{"formula": "SrMnBi2", "sg": "I-4m2", "case": "at 3 GPa", "xc": "r2SCANh", "largest local spin magnetic moment μ_spin [Bohr magnetons]": 4.389, "measured": "SrMnBi2 (I4/mmm) at ambient pressure: ordered moment 3.75 μB (single crystal, for Mn, 10 K, single-crystal neutron diffraction)"}
{"formula": "Cu2MnHfS4", "sg": "I-42m", "case": "-1% biaxial strain in the (010) plane", "xc": "vdW-DF-C09", "largest local spin magnetic moment μ_spin [Bohr magnetons]": 4.260}